{"formula": "monoclinic InGaO3", "case": "-0.5% uniaxial strain along [010]", "measured": "unstrained InGaO3 (P63/mmc): volume = 11.42 Å³/atom (diffraction)", "xc": "PBE+D4", "volume [Å³/atom]": 12.7}
{"formula": "tetragonal KNaPbN2", "sg": "P-4m2", "xc": "PET-MAD-S 1.6 (machine-learned potential)", "formation energy [eV/atom]": 0.42}
{"formula": "monoclinic ScAlN2", "sg": "C2/m", "case": "+1% biaxial strain in the (001) plane", "xc": "PBEsol", "static dielectric constant": 44.3}
{"formula": "tetragonal Ti2TaCo3", "sg": "P4/mmm", "case": "on the lattice of Ti2TaRu3", "xc": "LDA", "density of states within about 0.2 eV of the Fermi level [states/eV per atom]": 1.356}